Computed values

* Sr-Pd compound SrPd5 [P6/mmm]: DFT (LDA) lowest optical phonon at the zone centre (negative if imaginary) 65.01 cm⁻¹
* ordered NiSe0.5Te0.5, two-dimensional crystal, -1.2% uniaxial strain along a shortest lattice vector: PET-OMAD-S (machine-learned potential) energy relative to the unstrained cell 0.315 meV/atom, uniaxial stress, positive in tension -0.305 N/m
* indium gallium aluminum nitride (In2GaAlN4) [P3m1], -1% biaxial strain in the (0001) plane: MS2 computed smallest direct gap 0.459 eV
* LuH3O3 [P63]: DFT-PBE electron effective mass 0.46 m_e
* orthorhombic nickel monogermanide [Pnma]: DFT-PBE density of states within about 0.2 eV of the Fermi level 0.314 states/eV per atom
* In5GaNAs5 [Cm], +1.5% uniaxial strain along [001]: SCAN energy relative to the unstrained cell 0.890 meV/atom, uniaxial stress, positive in tension 0.884 GPa
* Y2SSe2 [P-6m2]: DFT-PBE volume 30.1 Å³/atom
* HfNbCN [P3m1], on the lattice of HfZrCN: DFT-r2SCAN computed band gap 0.00 eV
* praseodymium ruthenium carbide (PrRu3C2) [P6/mmm]: DFT (LDA) (remark: doubtful) density of states within about 0.2 eV of the Fermi level 1.480 states/eV per atom
* chalcopyrite CuInS2 [I-42d], -0.75% uniaxial strain along [110]: DFT-PBEsol volume 20.8 Å³/atom [lab value: unstrained CuInS2 (I-42d): volume 21.04 Å³/atom (diffraction)]
* SiGe3 [P-4m2], +3.6% biaxial strain in the (001) plane: DFT (LDA) (remark: without LO-TO splitting) highest zone-center phonon 382 cm-1
* Ge2SiN4 [Cc]: DFT-PBEsol (remark: doubtful) hole mass (harmonic mean over directions) 1.285 m_e